formula & symmetry & system & theory & remark & result & measured \\
\hline
Co4Pt5 & I4/mmm & Fe substituting for Pt (next to 8 Co and 4 Pt), 1 in 15 & PBEsol & - & density of states within about 0.4 eV of the Fermi level 1.088 states/eV per atom; spin polarisation near the Fermi level -42.50 %; net spin moment of the cell 30.51 μB; largest spin moment on one atom 2.966 μB & - \\
YHg3 & P63/mmc & - & HSE06 & - & calculated band gap 0.00 eV & band gap = 0 eV (a metal, no gap) \\
Ta2NbHfO8 & Pmmm & - & r2SCAN & doubtful: the cell and its end members may not have kept one structure & energy of mixing from Nb3HfO8 and Ta3HfO8 in the Pmmm structure -10.69 meV/atom & - \\
(110) CrHf$_{2}$In surface & P4/mmm & slab thickness = 6.9 Å & r2SCAN & doubtful & magnetic moment 0.61 μB/atom & - \\
HgPb$_{5}$Te$_{6}$ & C2/m & Br substitutional on Te (Br$_\text{Te}$) (site 1 of 2), sublattice concentration 1/24 & PET-MAD-S 1.6 (machine-learned potential) & - & substitution energy -1.05 eV & - \\
double perovskite HfLa$_{2}$MgO$_{6}$ & - & - & DD-r2SCANH & - & calculated widest gap near the Fermi level 7.172 eV; calculated gap between filled and empty levels 7.172 eV & - \\
Hf2Au8Zn & C2/m & - & r2SCAN+SOC & - & density of states within about 0.4 eV of the Fermi level 0.295 states/eV per atom & - \\
Zr3Se2 & I4/mmm & (100) surface, 3.7 Å film & PBEsol & - & density of states within about 0.2 eV of the Fermi level 1.735 states/eV per atom & - \\
Al$_{6}$CoNi$_{4}$Rh & Pmm2 & neutral Ni vacancy (V$_\text{Ni}$) (site 2 of 4), supercell of 24 atoms & PBEsol+DMFT & - & largest lasting moment of a d shell in the paramagnet 0.355 μB; largest instantaneous moment of a d shell 1.354 μB & - \\
(001) Al$_{2}$AuCa surface & Cmcm & slab thickness = 3.5 Å & r2SCAN & - & surface energy 1.29 J/m2 & - \\
C$_{4}$K$_{3}$N$_{4}$O$_{2}$Re & P-1 & neutral O vacancy (V$_\text{O}$), 28-site supercell, all Δμ = 0 relative to the elemental phases & vdW-DF2 & doubtful: it includes the strain energy of another functional's geometry & formation energy 4.33 eV & - \\
(100) AlBP$_{2}$ surface & Pmn2$_{1}$ & slab thickness = 8.6 Å & PBEsol & - & electron affinity 4.00 eV & - \\